Computed values

Crystal	Space group	Theory	Result	measured
Hf$_{8}$O$_{15}$F$_{2}$	C2/c	r²SCAN	cell volume per atom 11.5 Å³/atom	-
Zn$_{2}$Mo$_{3}$O$_{8}$	P6$_{3}$mc	HSE06	theoretical smallest valence-to-conduction band separation at the same k-point 2.92 eV; theoretical E$_{g}$^SOC 2.91 eV	smallest direct gap = 1.9 eV (single crystal, photoelectrochemical photocurrent spectrum), band gap = 1.9 eV